Calculated properties

formula & symmetry & system & measured & theory & result \\
\hline
C5H6N2O5 & P-1 & - & - & HSE12s & calculated smallest direct gap 3.842 eV; hole mass (harmonic mean over directions) 2.133 m_e \\
Ge$_{2}$HfO$_{8}$Ti & I-4 & - & - & DD-PBE0 & calculated smallest direct gap 4.356 eV; median energy of the optical transitions 9.651 eV \\
ordered Ba0.25Sr0.75Se0.25Te0.75 & Amm2, orthorhombic & (010) plane strained biaxially by +2%, remaining dimensions unchanged & - & TPSSh & calculated smallest direct gap 2.420 eV \\
Al$_{2}$O$_{7}$Si$_{2}$ & P2$_{1}$/m & - & - & HSE06 & calculated smallest direct gap 6.409 eV \\
C$_{12}$H$_{6}$N$_{2}$O$_{2}$S$_{2}$ & P2$_{1}$/c & at 6 GPa & - & r²SCAN0 & calculated smallest direct gap 2.195 eV \\
Cd$_{5}$MgO$_{6}$ & P31m & - & - & HSE06 & calculated smallest direct gap 1.585 eV \\
CdInSbS & R3m & - & - & HSE06 & calculated smallest direct gap 0.273 eV \\
Bi$_{3}$SbSeTe$_{5}$ & R3m & at 0.5 GPa & - & TPSSh & calculated smallest direct gap 0.723 eV \\
RbY2TlSe4 & P-6m2 & +2% biaxial strain in the (11-20) plane & - & r²SCANh & calculated smallest direct gap 3.618 eV \\
SnS2 & R-3m & - & SnS2 (P-3m1): smallest direct gap 2.88 eV (optical measurement) & HSE06 & calculated smallest direct gap 2.634 eV \\
C$_{3}$InN$_{6}$Y & Cm & - & - & DD-PBE0 & calculated smallest direct gap 3.479 eV; median energy of the optical transitions 8.306 eV \\
AlFeH$_{6}$K & P312 & - & - & GW (G₀W₀@r²SCAN) & calculated smallest direct gap 2.741 eV \\
CrO$_{8}$SiY$_{2}$ & I-4 & at 6 GPa & - & HSE06 & calculated smallest direct gap 2.153 eV; median energy of the optical transitions 7.358 eV \\
Ag$_{2}$GeS$_{2}$Se$_{2}$Sr & P1 & - & - & evGW@r²SCAN & calculated smallest direct gap 1.294 eV \\
Ga5Al3P8 & Amm2 & - & - & HSE06 & calculated smallest direct gap 2.304 eV \\
AgO$_{2}$Rb$_{5}$Te & P4/mmm & - & - & GW (G₀W₀@HSE06) & calculated smallest direct gap 2.965 eV \\
AgAuCdSe$_{4}$Si & I-4 & - & - & PBE0 & calculated smallest direct gap 1.603 eV \\
B$_{5}$N$_{4}$P & Imm2 & - & - & GFN1-xTB (tight binding) & calculated smallest direct gap 3.544 eV \\
O$_{5}$SSn$_{2}$ & P-42$_{1}$c & - & - & LDA & calculated smallest direct gap 3.472 eV \\
AsFI2 & Cm & - & - & DD-RSH-CAM & calculated smallest direct gap 3.085 eV \\
LiAg2InCl6 & R3 & - & - & r2SCAN & calculated smallest direct gap 2.653 eV \\
LaMgPS & R-3m & - & - & B3PW91 & calculated smallest direct gap 3.074 eV \\
AlLa$_{4}$O$_{12}$Y$_{3}$ & P-1 & -2.4% biaxial strain in the (100) plane & - & evGW@r²SCAN & calculated smallest direct gap 8.345 eV \\
C$_{2}$Cl$_{4}$N$_{3}$P & Cmcm & at 1.5 GPa & - & LC-ωPBE & calculated smallest direct gap 10.85 eV \\